First-principles data

vdW-DF-cx gives AgAu2TlTiS4 in P-42m, No. 111 an atomic volume of 24.4 Å3/atom.

AM05 gives Pt3Cu2 in R-3m a ΔEf of -0.10 eV/atom.

DFT (PBEsol) gives V5RuSi2 in P-4m2, No. 115 a calculated energy gap of 0.00 eV.

PET-OMat-S (machine-learned potential) gives AgCu2I4 in I-4, No. 82 a min. optical phonon freq. at Γ (imag. as negative) of 37.66 cm-1.

HSE06+D3(BJ) predicts that C2Cl4S2 in P21/c, No. 14 has a calculated direct gap Eg,dir of 4.311 eV.

hybrid DFT (HSE06) gives CSe in P213, No. 198 a calculated direct gap Eg,dir of 2.539 eV.

hybrid DFT (HSE06) gives HgGa4P4Se in R3m, No. 160 ((0001) biaxial strain, ε = +0.75%) a unit-cell parameter a of 3.945 Å, a c of 49.12 Å, a theoretical density of 5.135 g/cm³, a mean nearest-neighbor separation of 2.391 Å, a shortest Hg–X distance (X in the first shell) of 2.444 Å and a largest Hg–ligand distance in the first coordination shell of 2.667 Å.

PET-OMAD-S (machine-learned potential) gives wurtzite indium phosphide in P63mc, No. 186 (remark: without LO-TO splitting) a highest Γ-point phonon frequency of 321 cm-1. In the lab, InP (F-43m) shows a highest zone-centre phonon of 304 cm⁻¹ (at room temperature, by Raman scattering, on a single crystal).

DFT (PBEsol) gives Zr4Al7B in P-6m2, No. 187 a S-wave velocity of the polycrystalline material of 3.720 km s⁻¹ and a Debye temperature ΘD from the average sound velocity of 480.1 K.

DD-RSH-CAM gives anatase (titanium dioxide) (+0.5% axial strain in the [110] direction) a calculated energy gap of 4.46 eV. Measurements on unstrained TiO2 (anatase, I41/amd) find a band gap of 3.2 eV.

hybrid DFT (HSE06) predicts that Mg2YZn4 in I4/mmm, No. 139 has a calculated energy gap of 0.00 eV.

WC predicts that SrCu2O2 in I41/amd has an atomic volume of 14.4 Å3/atom.

WC gives Cs2KRbAu4Se4 in Imm2, No. 44 ([100] axis strained by +2%, remaining dimensions unchanged) a calculated direct gap Eg,dir of 1.928 eV.

DFT (PBEsol) gives Ba2LiAuAs2 in P-6m2 (+1% biaxial strain in the (10-10) plane) a min. optical phonon freq. at Γ (imag. as negative) of 62.51 cm-1.

DFT (PBEsol) predicts that TaPd2Cu in I4/mmm has a mean density of states in a window of roughly ±0.2 eV centred on EF of 0.504 states/eV per atom, an average vF of 2.810 10⁵ m/s, an isotropic shear modulus μ (Hill approximation) of 80.90 GPa, an E_VRH of 216.8 GPa, a C11 of 274.9 GPa and a C12 of 218.0 GPa.

DFT (r2SCAN) gives CaZn3S2Se2 in Amm2 a reciprocal of the direction-averaged inverse hole effective mass of 0.527 mₑ.

DFT (PBEsol) gives TiRhZn in C2/c, No. 15 a mean density of states in a window of roughly ±0.2 eV centred on EF of 0.625 states/eV per atom, an isotropic shear modulus μ (Hill approximation) of 59.14 GPa, an E_VRH of 159.1 GPa, an isotropic Poisson ratio (VRH) of 0.345, a polycrystalline P-wave velocity of 5.436 km s⁻¹ and a S-wave velocity of the polycrystalline material of 2.643 km s⁻¹.

DFT (PBEsol) predicts that KLiO in Cmce (remark: without LO-TO splitting) has a highest Γ-point phonon frequency of 673 cm-1.

DFT (r2SCAN) gives In2AlP3 in Cm a ΔEf of -0.09 eV/atom.

DFT (PBEsol) gives LaAlSeS in Pm, No. 6 (remark: doubtful) a mean high-frequency relative permittivity of 13.65 and a directionally averaged long-wavelength refractive index of 3.695.

DFT (r2SCAN) gives magnesium tungstate in Cmcm, No. 63 (remark: doubtful) a CBM effective mass of 4.74 mₑ.

PET-MAD-S 1.6 (machine-learned potential) predicts that FrLuSe2 in R-3m, No. 166 (remark: without LO-TO splitting) has a highest Γ-point phonon frequency of 160 cm-1.

DFT (PBEsol) predicts that Ti2Pt2GeSi in R3m, No. 160 (-2.25% axial strain in the [0001] direction) has a ΔE vs. the undeformed cell of 6.494 meV per atom and a σ (uniaxial, tension positive) of -5.370 GPa.

PET-OMat-S (machine-learned potential) gives MnFeGa in I4mm, No. 107 a ΔEf of -0.05 eV/atom.

hybrid DFT (HSE06) gives Ir3WO8 in Immm, No. 71 a calculated energy gap of 0.00 eV.

hybrid DFT (HSE06) predicts that RhAg5 in P4/mmm has a net magnetic moment μ of 0.20 μ_B/atom.

DFT (PBEsol) predicts that K2TeSOF4 in Cm has an atomic volume of 20.4 Å3/atom.

PET-MAD-S 1.6 (machine-learned potential) gives In3Ga2AlAs6 in P3m1, No. 156 a min. optical phonon freq. at Γ (imag. as negative) of 32.05 cm-1, an average lattice thermal conductivity at 300 K of 15.34 W m-1 K-1, a phonon thermal conductivity perpendicular to the c-axis at 300 K of 17.29 W m-1 K-1, a phonon thermal conductivity along the c-axis at 300 K of 11.44 W m-1 K-1 and a Tr(κL)/3 at 300 K with zero isotopic mass variance of 15.45 W m-1 K-1.

rVV10 predicts that tin sesquisulfide in C2/m, No. 12 (remark: doubtful: it relaxed to a cell whose proportions differ from the given one's by over 8%) has a min. optical phonon freq. at Γ (imag. as negative) of 32.37 cm-1.

DFT (PBEsol) gives strontium metasilicate in P212121, No. 19 a CBM effective mass of 0.43 mₑ.

PET-MAD-S 1.6 (machine-learned potential) gives Sr3Ca3Ga4As8 in C2, No. 5 an incompressibility of 48 GPa.

DFT (PBEsol) gives Ti2Ru in I4/mmm, No. 139 a mean density of states in a window of roughly ±0.2 eV centred on EF of 0.989 states/eV per atom, an average vF of 3.116 10⁵ m/s, an in-plane Drude plasma frequency of 5.225 eV, an ωp ∥ c of 3.207 eV, a direction-averaged resistivity scaling figure of merit (ρ0λ) of 8.603 10⁻¹⁶ Ω m² and a resistivity–mean free path product in the basal plane of 6.831 10⁻¹⁶ Ω m².